First-principles data

Q: What does DFT-r2SCAN give for Ir7Be4Si3 (space group R-3m)?
A: The bulk elastic modulus is 291 GPa.

Task: estimate the optB86b-vdW result for SiPN (space group Pnma).
Answer: formation energy per atom -0.60 eV per atom

Q: What does DFT-r2SCAN give for Na2SrO2 (space group P-3m1) (remark: without LO-TO splitting)?
A: The highest phonon wavenumber at q = 0 (without LO–TO splitting) is 408 cm^-1.

Task: estimate the r2SCAN+rVV10 result for the (010) face of BiO(NO3) (space group Pcca).
Answer: semilocal IP 8.73 eV and electron affinity (semilocal DFT) 5.71 eV

Q: What does r2SCAN+U+rVV10 give for Cu(NO3)2 (space group Cmc21)?
A: The volume is 12.9 Å³/atom.
Experimentally, Cu(NO3)2 (Pmn21) has a volume of 12.92 Å³/atom (diffraction).

Q: What does r2SCANh give for NaLaMg4Zn12N12 (space group P312)?
A: The net spin moment is 0.00 μ_B/atom.

Q: What does DFT-r2SCAN give for the (100) face of antiperovskite Co3InN?
A: The γ_surf is 1.35 J m-2.

Task: estimate the r2SCAN+rVV10 result for La5Ga12 (space group R-3m).
Answer: formation energy per atom -0.70 eV per atom

Q: What does r2SCAN+U give for Na2NiO3 (space group Fddd) (element: O, face: (1 0 3))?
A: The O vacancy formation energy E_vac at the surface is 0.76 eV.

Q: What does DFT-HSE06 give for AgZn4S4Cl (space group P213)?
A: The calculated smallest direct band-gap energy Eg,dir is 2.92 eV.

Task: estimate the r2SCAN+rVV10 result for BaAg2SiSe3S (space group Cm).
Answer: net spin moment 0.00 μ_B/atom

Task: estimate the DFT-r2SCAN result for TlB3O5 (space group P212121).
Answer: ion-clamped dielectric constant (r²SCAN) 3.07

Q: What does rev-vdW-DF2 give for galena (PbS) (space group Fm-3m)?
A: The volume is 26.6 Å³/atom.
As measured, it has a volume of 25.86 Å³/atom (120 K, diffraction).

Q: What does DFT-r2SCAN give for the (001) face of Fe2Co (space group P4/mmm)?
A: The γ_surf is 2.81 J m-2.

Task: estimate the G0W0@r2SCAN result for ZnH2 (space group I-42d).
Answer: minimum over k of Ec(k) − Ev(k) in r2SCAN-based G0W0 6.62 eV and direct QP gap minus fundamental QP gap (G_0W_0 from r2SCAN) 1.06 eV

Task: estimate the r2SCAN+rVV10 result for TiNbSi4 (space group F222).
Answer: bulk elastic modulus 167 GPa